With LDA, we obtain for 1T-VSe2 (P-3m1) (+1.6% biaxial strain in the (0001) plane) an atomic volume of 18.8 Å³/atom.
With r²SCAN, we obtain for VF3 (Pm-3m) a density of states within about 0.2 eV of the Fermi energy of 0.748 states/eV per atom, an average Fermi velocity of 1.897 10⁵ m/s, a spin polarization ratio near the Fermi energy of 100 % and a largest local spin magnetic moment μ_spin of 1.660 Bohr magnetons.
With SOGGA, we obtain for ZnSnSb2 (I-42d) (-3% uniaxial strain along [110], other dimensions held) a wavenumber of the lowest-lying optical phonon at the Brillouin zone centre (negative if imaginary) of 33.20 cm^-1.
With r2SCAN+SOC, we obtain for Cu6GaGe (P-6m2) a calculated band gap of 0.00 eV.
Calculations on Ca3SnGe2Te6 (P1) with HSE yield a calculated band gap of 0.98 eV.
With HISS, we obtain for Pd4InGaAl4 (C2/m) (-2% uniaxial strain along [001]) an atomic volume of 16.5 Å³/atom.
Calculations on tetragonal BiOBr (P4/nmm) with PBEsol+U yield an atomic volume of 21.0 Å³/atom. Experimentally, it has a volume of 20.64 Å³/atom (diffraction).
With HSE, we obtain for In2Ga2AsP3 (R3m) a calculated minimum direct energy gap of 0.766 eV.
Calculations on AgLu2AsSe2 (I-4m2) (on the lattice of AgIn2AsSe2) with optB88-vdW yield a calculated minimum direct energy gap of 1.701 eV.
With GW (G0W0@HSE06), we obtain for TeO3 (R-3c) (-4.5% biaxial strain in the (11-20) plane, other dimensions held) a calculated minimum direct energy gap of 4.692 eV.
With r²SCAN, we obtain for Hf2AgCu (P4/mmm) an atomic volume of 17.9 Å³/atom.
With HSE, we obtain for Ge2W (I4/mmm) an atomic volume of 14.9 Å³/atom.